r2SCAN meta-GGA predicts that ZrF4 in P21/c has a theoretical E_gap of 6.31 eV.

r2SCAN+U gives MnMgLa2O6 in R-3 a theoretical E_gap of 2.94 eV.

r2SCAN meta-GGA predicts that Cu7Hf2 in C2/m (treated as non-magnetic) has a theoretical E_gap of 0.00 eV.

HSE06 hybrid DFT gives V3Mg4O7 in R-3 a theoretical E_gap of 3.11 eV.

r2SCAN+rVV10 gives AlYAs2 in I41/amd a theoretical E_gap of 0.00 eV.

HSE06+D3 predicts that MgGeO4H2 in Pm has a theoretical E_gap of 5.62 eV.

HSE06 hybrid DFT gives CaGe2Br6 in P-31m a theoretical E_gap of 3.44 eV.

r2SCAN+rVV10 predicts that CaTm4OsTe4 in I4/m (remark: 4f levels left out) has a theoretical E_gap of 0.00 eV.

r2SCAN+U predicts that NiWSiO6 in P1 has a theoretical E_gap of 2.81 eV.

r2SCAN+U predicts that Li2Ni2S3O12 in C2/c has a theoretical E_gap of 4.40 eV.

HSE06 hybrid DFT predicts that HfPdF6 in R-3 has a theoretical E_gap of 4.43 eV.

HSE06 hybrid DFT gives Cu7Ge8Sb5S24 in P1 a theoretical E_gap of 1.74 eV.

HSE06 hybrid DFT predicts that K2LiSb3O9 in P-3 has a theoretical E_gap of 4.65 eV.

HSEsol gives PaRbS3 in Cmcm a theoretical E_gap of 2.64 eV.

HSE06 hybrid DFT gives chalcopyrite MgSiP2 a theoretical E_gap of 1.99 eV. In experiments on it, the band gap is 2.34 eV (chalcopyrite, UV-vis-NIR transmittance).

r2SCAN meta-GGA predicts that MgGd2O4 in Fd-3m has a theoretical E_gap of 3.71 eV.

r2SCAN+U predicts that NiFe2SiO6 in P2/c has a theoretical E_gap of 2.27 eV.

r2SCAN+U gives FeP2O7 in P21 a theoretical E_gap of 0.23 eV.

r2SCAN+rVV10 predicts that ZrZn2S4 in Pnnm has a theoretical E_gap of 1.27 eV.

r2SCAN meta-GGA gives MoZr3N6 in P42/nnm a theoretical E_gap of 0.00 eV.

HSE06 hybrid DFT gives CuFe3Ti4 in Im-3m a theoretical E_gap of 0.00 eV.

r2SCAN+U predicts that FeCuBaF6 in P212121 has a theoretical E_gap of 0.39 eV.

HSE06 hybrid DFT predicts that ScInF6 in R-3 has a theoretical E_gap of 8.37 eV.

r2SCAN meta-GGA gives Ir3Mn4Ge in Pmmm a theoretical E_gap of 0.00 eV.

PBE0 gives LiRbCl2 in Cmcm a theoretical E_gap of 7.25 eV.

HSE06 hybrid DFT predicts that Al2MgSe4 in Pnma has a theoretical E_gap of 3.14 eV.

HSE06+D3 predicts that SnScSbS5 in P21/m has a theoretical E_gap of 1.57 eV.

HSE06 hybrid DFT predicts that MnMgCaN2 in P-3m1 has a theoretical E_gap of 1.59 eV.

HSE06 hybrid DFT gives Sc4MgPbK6S12 in P-1 a theoretical E_gap of 1.38 eV.

r2SCAN+rVV10 predicts that Ni2ZnAs2 in P-6m2 has a theoretical E_gap of 0.00 eV.

HSE06 hybrid DFT gives Cr2Rb2Te2S in P2/m a theoretical E_gap of 1.57 eV.

r2SCAN+rVV10 gives GaCu5O3S in I4/mmm a theoretical E_gap of 0.00 eV.